Within GGA-PBEsol, Mo2RhNi (I4/mmm) is found to have a min. optical phonon freq. at Γ (imag. as negative) of 143.2 1/cm.

Within GGA-PBEsol, β-ZrSi (Cmcm) is found to have an enthalpy of formation of -1.03 eV atom⁻¹. When ZrSi (FeB type, Pnma) is measured, the formation enthalpy is -37 kcal/mol, or -0.802 eV/atom (298 K).

Within TASK, the (100) surface of YbNi2Ge2 (I4/mmm) (4.0 Å film) (remark: doubtful) is found to have an average DOS within approximately ±0.2 eV of the Fermi level of 0.621 states/eV per atom.

The (100) surface of Ta7Mo (I4/mmm) (6.9 Å film) was studied in r²SCAN, where its specific surface energy equals 2.65 J m⁻².

Within HISS, a neutral vacant lanthanum site in Ca2LaN2 (R-3m) (35 atoms per supercell) is found to have an average DOS within approximately ±0.4 eV of the Fermi level of 0.147 states/eV per atom.

a Ru2Ni3Cu2(11-20) slab (R3m) (6.4 Å thin film) was studied in GGA-PBEsol, where its work function φ equals 4.60 eV.

Within HSE, an YBiV2O8(100) slab (I-4m2) (10.8 Å thin film) is found to have a theoretical bandgap of 4.11 eV. As measured, bulk Bi0.5Y0.5VO4 (alloy, I41/amd) has a band gap of 2.7 eV (diffuse reflectance onset).

Within r²SCAN, a neutral vacant tungsten site in Ti4WIn3 (P4/mmm) (32 atoms per supercell) is found to have an average DOS within approximately ±0.4 eV of the Fermi level of 0.769 states/eV per atom.

A manganese dopant on a tellurium site in beta-TeO3 (25% Mn substitution) was studied in r2SCAN+SOC, where its total magnetization of the cell equals 0.999 μ_B, its largest on-site spin moment equals 2.232 μ_B and its maximum absolute local orbital moment equals 0.023 μ_B.

Within r²SCAN, a silicon dopant on a carbon site in MgLa2CoC (P4/mmm) (1/6 substitution) is found to have an average DOS within approximately ±0.4 eV of the Fermi level of 0.668 states/eV per atom.

Within r²SCAN, a neutral vacant copper site in Ba2ThCu2Se5 (C2/m) (30-atom simulation cell, with respect to the elemental phases) is found to have a ΔEf of 0.69 eV.

K3F2Br (Immm) was studied in GGA-PBEsol, where its K0 equals 22 GPa.

Within HSE, a Sc2Fe3Al(10-10) slab (P6_3/mmc) (8.6 Å thin film) is found to have a theoretical bandgap of 0.00 eV.

NpCl3 (P63/m) was studied in LDA+U, where its net magnetic moment μ equals 1.00 μB/atom.

An oxygen dopant on a nitrogen site in Mn6FeGaN2 (Fm-3m) (1/8 substitution) was studied in GGA-PBEsol, where its average DOS within approximately ±0.4 eV of the Fermi level equals 0.946 states/eV per atom, its spin polarization around the Fermi energy equals -5.31 %, its total magnetization of the cell equals 2.352 μ_B and its largest on-site spin moment equals 2.513 μ_B.

Within HSE, Cr substituting for Mn in MnO2 (Fd-3m) (1 in 8) (remark: not the ground state) is found to have a theoretical largest spacing between adjacent energy levels near the Fermi level of 2.140 eV, a theoretical E_LUMO − E_HOMO of 2.140 eV, a total magnetization of the cell of 23 μ_B and a largest on-site spin moment of 3.043 μ_B. Experiment gives undoped MnO2 (phase not stated) a band gap of 0.25 eV.